Computed values

GLLB-SC predicts that orthorhombic LiGaSeS in I2₁2₁2₁ (ε_biax = -0.75% in the (001) plane) has a calculated smallest direct gap of 4.360 eV. HSE06+D3(BJ) predicts that monoclinic SbAsTe₃ in Cm has a calculated smallest direct gap of 0.461 eV and a hole mass (harmonic mean over directions) of 0.194 m_e. r2SCAN+D3(BJ)-ATM predicts that tetragonal K₂CdSnS₄ in I-42m has a calculated smallest direct gap of 2.739 eV. DD-r2SCANH gives triclinic AsSBr in P-1 (at a pressure of 4 GPa) a calculated smallest direct gap of 1.822 eV. evGW0@r2SCAN gives trigonal Ba₃CaTa₂O₉ in P-3m1 a calculated smallest direct gap of 5.494 eV. HSE06 predicts that LaInCu2O4 in P-3m1 has a calculated smallest direct gap of 2.399 eV. AM05 gives trigonal InGa₂Al₃Sb₆ in P3m1 (remark: doubtful: the gap is so narrow that the bands may be crossed or inverted) a calculated smallest direct gap of 0.054 eV. TASK gives orthorhombic TiO₂ in Pmn2₁ (constrained to the HfO₂ lattice) a calculated smallest direct gap of 2.797 eV. In the lab, unstrained TiO2 (anatase, I41/amd) shows a smallest direct gap of 3.98 eV (experiment quoted from earlier work). evGW0@PBEsol gives Li2SiS3 in Cmc21 (at 2 GPa) a calculated smallest direct gap of 5.157 eV. HSE06 predicts that tetragonal Cs₃RbSe₂ in P-4m2 (constrained to the Cs₃RbTe₂ lattice) has a calculated smallest direct gap of 2.266 eV. HSE06 gives rhombohedral Zn₂SeTe in R3m a calculated smallest direct gap of 1.532 eV. Experiment gives ZnSe0.5Te0.5 (alloy, F-43m) a band gap of 2.3 eV. PBEsol gives hexagonal LiIBr₂ in P6₃/mmc (-1% [1-100] uniaxial strain) a calculated smallest direct gap of 0.570 eV.